First-principles data

We ran SevenNet-0+D3(BJ) (machine-learned potential) on HfWO5 (I4mm, No. 107) and found that its mean atomic volume is 19.6 Å³/atom. When alpha-Sn (Fd-3m) is calculated with PET-OMat-S (machine-learned potential), the mean atomic volume is 36.8 Å³/atom. Experiment gives it a volume of 34.19 Å³/atom (diffraction). When GeSi7 (R3m) is calculated with r²SCAN, the mean atomic volume is 20.4 Å³/atom. We ran LDA on PbHgS2 (R3m) (at 6 GPa) and found that its mean atomic volume is 20.7 Å³/atom. We ran PBEsol on monoclinic BaBiO3 (C2/m, No. 12) and found that its mean atomic volume is 16.5 Å³/atom. In the lab, it shows a volume of 16.51 Å³/atom (diffraction). When RuPdSi2 (Pmn21, No. 31) is calculated with r²SCAN, the mean atomic volume is 14.0 Å³/atom. We ran PBE on ordered Hf0.25Zr0.25Ti0.5O2 (P2/m, No. 10) and found that its mean atomic volume is 10.2 Å³/atom. We ran PET-MAD-S 1.6 (machine-learned potential) on ordered Ge0.25Si0.75 (Fmm2, No. 42) and found that its mean atomic volume is 21.9 Å³/atom. We ran PET-OMat-S+D3(BJ) (machine-learned potential) on ordered MgBr1.5I0.5 (P3m1, No. 156) (external pressure of 1 GPa) and found that its mean atomic volume is 26.9 Å³/atom. We ran r²SCAN on C14 TiMn2 (-1.2% biaxial strain parallel to (0001)) and found that its mean atomic volume is 15.2 Å³/atom. Measurements on unstrained TiMn2 (P63/mmc) find a volume of 13.27 Å³/atom (diffraction). We ran PBE on Mn4Co11Si5 (R-3m, No. 166) and found that its mean atomic volume is 11.1 Å³/atom. When NbSb2 (C2/m, No. 12) is calculated with r²SCAN, the mean atomic volume is 22.9 Å³/atom. When NbSb2 (C2/m) is measured, the volume is 22.35 Å³/atom (diffraction). When ordered Pd2Ge0.5Si0.5 (C2/m, No. 12) (-2.4% biaxial strain parallel to (001)) is calculated with MACE-MPA-0 (machine-learned potential) (remark: doubtful), the mean atomic volume is 16.0 Å³/atom. When PtNi3Si4 (Pmc21, No. 26) (+2% [100] uniaxial strain) is calculated with SevenNet-l3i5 (machine-learned potential), the mean atomic volume is 12.9 Å³/atom. When Sr2HfSnO6 (I4/m, No. 87) is calculated with PBEsol, the mean atomic volume is 13.3 Å³/atom. We ran PBE on Zr3Al3C5 (P63/mmc) (-0.5% uniaxial strain along [1-100]) and found that its mean atomic volume is 12.2 Å³/atom. When Na2PtC2 (P-3m1) is calculated with optB88-vdW, the mean atomic volume is 18.5 Å³/atom. We ran PBEsol on Ca2MgPbGe2 (I-4, No. 82) and found that its mean atomic volume is 27.7 Å³/atom. When CoN (F-43m) is calculated with r²SCAN, the mean atomic volume is 9.4 Å³/atom. When ZrAs (Fm-3m) is calculated with PBEsol, the mean atomic volume is 20.0 Å³/atom. In the lab, ZrAs (P63/mmc) shows a volume of 20.16 Å³/atom (diffraction). We ran PBE on MgHgZnTe3 (P3m1, No. 156) (-4.5% biaxial strain parallel to (0001)) and found that its mean atomic volume is 31.6 Å³/atom. We ran PBEsol on ordered K0.5Li0.5SbF6 (R-3m, No. 166) and found that its mean atomic volume is 18.5 Å³/atom. When ZrSnS4 (P-4m2, No. 115) is calculated with PET-OMat-S (machine-learned potential), the mean atomic volume is 22.1 Å³/atom. When ZrSi7C8 (P3m1, No. 156) is calculated with GFN1-xTB (tight binding), the mean atomic volume is 12.0 Å³/atom. When Ge5Si9 (R3m, No. 160) is calculated with GFN1-xTB (tight binding), the mean atomic volume is 22.8 Å³/atom. We ran rigid-ion Morse (force field) on ordered Sn0.25Ge0.5Si0.25O2 (P-1, No. 2) (+2% biaxial strain parallel to (001)) and found that its mean atomic volume is 10.0 Å³/atom. We ran PBEsol on Si3C (P3m1, No. 156) and found that its mean atomic volume is 14.5 Å³/atom. We ran PBEsol on Cs2AgYCl6 (Fm-3m) and found that its mean atomic volume is 29.5 Å³/atom. We ran PBEsol on Pb2SbTaO6 (Amm2, No. 38) and found that its mean atomic volume is 15.4 Å³/atom. When Se (P3121, No. 152) is calculated with PBE+D3(BJ), the mean atomic volume is 24.4 Å³/atom. When Se (P3121) is measured, the volume is 27.10 Å³/atom (diffraction). When orthorhombic WP2 is calculated with PBE, the mean atomic volume is 14.9 Å³/atom. Experiment gives WP2 (Cmc21) a volume of 14.64 Å³/atom (diffraction). We ran PBE on NbAlB4 (Pmmm) (+1.2% biaxial strain in the (100) plane) and found that its mean atomic volume is 9.0 Å³/atom.